Calculated properties

GeO2 in P2_1/c; PBEsol (remark: doubtful); hole effective mass (harmonic mean over directions): 2.679 m_e
GaAgSO in Pc, P1 order with 50% unlike pairs; B1WC (remark: doubtful); Im(ñ) at 589 nm: 0.137
MnK2CsSe4 in I-42m; PBEsol; largest atomic spin magnetic moment: 1.836 μ_B
D0a Ni3Ta, -1% uniaxial strain along [100]; SevenNet-l3i5 (machine-learned potential); volume per atom: 12 Å3/atom; vs measured: unstrained Ni3Ta (Pmmn): volume = 12.34 Å³/atom (diffraction)
WMo2Se4Te2 in P3m1, +3.6% uniaxial strain along [11-20]; HSE06+D3; unit-cell parameter a: 3.344 Å; cell length c: 20.71 Å; ρ: 7.674 g/cm³; avg. NN distance rNN: 2.563 Å; min. Te–1NN distance: 2.661 Å; maximum distance from Te to its first-shell neighbors: 2.687 Å
Zr2S3Se in Pm; r2SCAN+D3(BJ); electron effective mass m*: 0.61 m_e
Ta3Si in I-4; r2SCAN+SOC; density of states N(E) averaged over approximately EF ± 0.4 eV: 0.597 states/eV per atom
FeMnNbSc in P4_2/mmc, +3% biaxial strain in the (001) plane; AM05; net magnetization: 0.1 μB per atom
PdGeSe4 in P2/m, +1% biaxial strain in the (100) plane; r2SCAN+D3(BJ); volume per atom: 23 Å3/atom
Ni4Pt in I4/m; PBEsol; volume per atom: 11 Å3/atom
Ru2BC3 in Fmm2; PBEsol; formation enthalpy: 0.4 eV per atom
AuLa in R-3m; PBEsol; K0: 65 GPa
SnNd2LaO in P4/mmm, +2% biaxial strain in the (001) plane, other dimensions held; PBEsol (remark: doubtful: the cells may be in different spin or electronic states, so their differences needn't come from the stated change); net magnetization: 1.6 μB per atom
Ba6Bi3N2 in I4/mmm; HISS (remark: doubtful: it relaxed to a cell whose proportions differ from the given one's by over 8%); density of states N(E) averaged over approximately EF ± 0.4 eV: 0.494 states/eV per atom
C6H16I2N2Pd in C2/c, at 3 GPa; r2SCAN+rVV10; electron effective mass m*: 1.03 m_e
AlScBr6 in Fm-3m, on the lattice of ScGaBr6; MS2 (remark: doubtful); hole effective mass (harmonic mean over directions): 1.104 m_e
MoVB3 in Amm2, Amm2 order with 56% unlike pairs; r2SCAN; ρ: 6.768 g/cm³; avg. NN distance rNN: 1.970 Å
AlYO2S in P4mm; PBEsol; static εr: 11
MnPbLi2Cl6 in P-1, spins up-up-down; HSE06; computed band-gap energy: 4.5 eV
Fe8V3Mg in R3m; BEEF-vdW (remark: doubtful: it includes the strain energy of another functional's geometry); formation enthalpy: 0.0 eV per atom
TiYCl6 in Fm-3m; PBEsol; volume per atom: 31 Å3/atom
SnAl7Cu4Ni2 in Pm; MACE-MPA-0 (machine-learned potential); Voigt–Reuss–Hill shear modulus: 36.61 GPa; Hill-averaged Young's modulus: 97.84 GPa; Hill-averaged Poisson ratio: 0.336; longitudinal sound speed in the polycrystalline material: 5.179 km/s; vt (polycrystal): 2.572 km/s; Debye temperature from elastic wave velocities: 352.0 K
Zr3C2 in P4/mbm, on the lattice of Zr3B2; HSE06; density of states N(E) averaged over approximately EF ± 0.2 eV: 0.585 states/eV per atom
PbFBr in Cmcm; rVV10; volume per atom: 27 Å3/atom; vs measured: PbFBr (P4/nmm): volume = 22.10 Å³/atom (diffraction)
GeSi5 in C222, +1.5% biaxial strain in the (001) plane; HSE06; maximum distance from Ge to its first-shell neighbors: 2.408 Å; out-of-plane strain normal to (001): -1.099 %
Bi2Te3 in Fdd2, -1% biaxial strain in the (100) plane; r2SCAN; computed minimum direct energy gap: 0.505 eV; vs measured: unstrained Bi2Te3 (R-3m): smallest direct gap = 0.18 eV
PbHfO4 in Cmmm; PBEsol; volume per atom: 13 Å3/atom
HgCd5S3Se3 in P3m1; Stillinger-Weber (force field); Voigt–Reuss–Hill shear modulus: 32.98 GPa; Hill-averaged Young's modulus: 83.17 GPa; elastic modulus C11: 104.5 GPa; elastic modulus C12: 37.10 GPa; elastic modulus C13: 32.55 GPa; elastic modulus C33: 107.9 GPa
CoI3 in C2/m, +0.8% uniaxial strain along [010]; HSE06; computed band-gap energy: 1.6 eV
ZrCdF6 in P-31c, -1% biaxial strain in the (0001) plane; HSE06; unit-cell parameter a: 5.534 Å; cell length c: 10.26 Å; ρ: 3.878 g/cm³; avg. NN distance rNN: 2.042 Å; min. Cd–1NN distance: 2.243 Å; maximum distance from Cd to its first-shell neighbors: 2.243 Å
Al4BP5 in R3m; GFN1-xTB (tight binding); volume per atom: 20 Å3/atom
CdZnTe2 in Pna21, -1.2% uniaxial strain along [001]; PET-OMat-S (machine-learned potential); strain-induced change in total energy: 0.893 meV/atom; uniaxial stress σ (positive in tension): -0.744 GPa